Simulation summary

- layered lithium cobaltate: r2SCAN+U total (electronic + ionic) dielectric constant 12
- Sc8O11 (P-1): DFT (r2SCAN) total (electronic + ionic) dielectric constant 17
- K2TeS2 (Imm2): r2SCAN+rVV10 total (electronic + ionic) dielectric constant 12
- Hf2N2S (Immm): DFT (r2SCAN) total (electronic + ionic) dielectric constant 26
- Ba3Ti3O6(BO3)2 (P31m): DFT (r2SCAN) total (electronic + ionic) dielectric constant 28
- KBi2O2Cl3 (Cmcm): DFT (r2SCAN) total (electronic + ionic) dielectric constant 52
- K3Au3P2 (R-3m): r2SCAN+rVV10 total (electronic + ionic) dielectric constant 13
- K3Nb3O6(BO3)2 (P31m): r2SCAN+rVV10 total (electronic + ionic) dielectric constant 26
- LiSc(CN2)2 (C2/m): DFT (r2SCAN) total (electronic + ionic) dielectric constant 13
- K8Li5Be7AlF30 (Pmm2): r2SCAN+rVV10 total (electronic + ionic) dielectric constant 4
- NaCu2TaSe4 (P-42m): r2SCAN+rVV10 total (electronic + ionic) dielectric constant 6
- K2Ca(CO3)2 (R-3m): hybrid DFT (HSE06) total (electronic + ionic) dielectric constant 7
- NaZnP (P4/nmm): hybrid DFT (HSE06) total (electronic + ionic) dielectric constant 16
- RbB2F7 (C2): r2SCAN+rVV10 total (electronic + ionic) dielectric constant 4
- Li2(BF4)F (I4_1/amd): DFT (r2SCAN) total (electronic + ionic) dielectric constant 5
- LiLuO2 (R-3m): DFT (r2SCAN) total (electronic + ionic) dielectric constant 38
- Sr(BF4)2 (strontium tetrafluoroborate) (I4/m): r2SCAN+rVV10 total (electronic + ionic) dielectric constant 4
- CsPbClF2 (I4mm): r2SCAN+rVV10 total (electronic + ionic) dielectric constant 15
- LuBeF5 (C2/c): DFT (r2SCAN) total (electronic + ionic) dielectric constant 5
- K2Pb2O3 (I213): DFT (r2SCAN) total (electronic + ionic) dielectric constant 10
- Ba2LaSbO6 (R-3): DFT (PBEsol) total (electronic + ionic) dielectric constant 24 [measured: static permittivity 15.8 (polycrystal, resonant modes of a filled microwave cavity)]
- Sm3AuSnS7 (P6_3): DFT (r2SCAN) total (electronic + ionic) dielectric constant 16
- RaPb2F6 (Immm): r2SCAN+rVV10 total (electronic + ionic) dielectric constant 28
- cubic perovskite sodium antimonate: DFT (r2SCAN) total (electronic + ionic) dielectric constant 27